As measured, Zn (P63/mmc) has a band gap of 0 eV (a metal, no gap). We ran optB88-vdW on Zn (R-3m) and found that its calculated E_gap is 0.00 eV.
We ran SCAN on Ga4Al4N7P (Cm) and found that its calculated E_gap is 0.16 eV.
We ran DFT-HSE06 on KNbCl6 (F-43m) and found that its calculated E_gap is 3.04 eV.
We ran DFT-PBE on MnFe2Ni9 (P-3m1) (ε_biax = +3% in the (0001) plane, all other strains zero) and found that its calculated E_gap is 0.00 eV.
We ran DFT-HSE06 on ZrTi3O8 (Pm) and found that its calculated E_gap is 4.51 eV.
When MgAlSe2I (P2/m) is calculated with GW (G0W0@PBEsol), the calculated E_gap is 2.12 eV.
We ran RPBE+D3 on BaNaP6 (Cm) (+3.38% shear strain between [001] and [010]) and found that its calculated E_gap is 0.00 eV.
We ran PBEsol+D3(BJ) on SnAl2 (Immm) (under biaxial strain of +1.6% in the (010) plane) and found that its calculated E_gap is 0.00 eV.
When In3Ga3P5As (P3m1) ([1-100], [0001] shear strain component = +4.5%) is calculated with DFT-PBE (remark: doubtful: the gap is so narrow that the bands may be crossed or inverted), the calculated E_gap is 0.08 eV.
When HfZrSe2Te2 (P2/m) (+2.4% uniaxial strain along [001]) is calculated with revTPSS, the calculated E_gap is 0.00 eV.
When Lu4AlNbO10 (Cc) (+3% biaxial strain in the (001) plane) is calculated with HSE03, the calculated E_gap is 4.84 eV.
In experiments on Mg0.5Zn0.5O (alloy), the band gap is 4.5 eV (film, metastable solid solution). We ran PBE0@PBE on MgZnO2 (Pmn21) (on the lattice of CdZnO2) and found that its calculated E_gap is 3.66 eV.
Experimentally, NbS2 (P63/mmc) has a band gap of 0 eV (a metal, no gap). When NbS2 (P-3m1) is calculated with optB88-vdW, the calculated E_gap is 0.00 eV.
When ordered W0.5Mo1.5N (Cm) is calculated with PW91, the calculated E_gap is 0.00 eV.
When ordered InP0.25As0.75 (Amm2) is calculated with B3LYP, the calculated E_gap is 0.86 eV.
Measurements on RuSe2 (Pa-3) find an optical gap of 1.0 eV (298 K). When RuSe2 (Pnnm) is calculated with DFT-PBE, the calculated E_gap is 0.63 eV.
When α-Sn2P2O7 (P21/c) (under biaxial strain of -1% in the (001) plane) is calculated with HSE06@PBE, the calculated E_gap is 4.16 eV.
When a two-dimensional (2D) nanosheet of BiInSe3 is calculated with DFT-PBEsol, the calculated E_gap is 0.63 eV.
We ran DFT-r2SCAN on Mg2CuZnO4 (Amm2) and found that its calculated E_gap is 0.00 eV.
When SnCdSe2 (R3m) (on the lattice of PbCdSe2) is calculated with HSE06@PBE, the calculated E_gap is 1.20 eV.
When CoFe (phase not stated) is measured, the band gap is 0 eV (metallic, no gap). When CoFe (C2/m) is calculated with DFT-PBE, the calculated E_gap is 0.00 eV.
When Cs2SiTe4 (P-1) is calculated with PBE+D3(BJ), the calculated E_gap is 1.22 eV.
In experiments on unstrained Mg3As2 (cubic, Ia-3), the band gap is 2.6 eV. When Mg3As2 (Pn-3m) (in the Mg3P2 lattice) is calculated with DFT (LDA), the calculated E_gap is 0.91 eV.
When AgCu3O2 (Cmce) ([100] axis strained uniaxially by -2%) is calculated with PBEsol0, the calculated E_gap is 2.50 eV.
When Bi3InN4 (I4/mmm) is calculated with HSE03, the calculated E_gap is 0.00 eV.
We ran HSE06@PBE on ordered CdS0.5Se0.5 (Cm) and found that its calculated E_gap is 1.64 eV.
When AlB2N3 (Amm2) is calculated with DFT (LDA), the calculated E_gap is 3.16 eV.
We ran DFT-r2SCAN on ordered GaTe0.5S0.5 (Fmmm) (at 3 GPa) and found that its calculated E_gap is 0.00 eV.
When InI (Cmcm) ([010] axis strained uniaxially by +0.8%) is calculated with r2SCAN+D3(BJ), the calculated E_gap is 1.54 eV.
We ran DFT-PBE on HfZr2Nb2N5 (I4mm) (on the lattice of HfTa2Nb2N5) and found that its calculated E_gap is 0.00 eV.
When ordered In0.5Sc0.5N (P3m1) is calculated with DFT (LDA), the calculated E_gap is 1.47 eV.
When ordered Al0.25In0.75N (Pm-3m) is calculated with LAK, the calculated E_gap is 1.34 eV.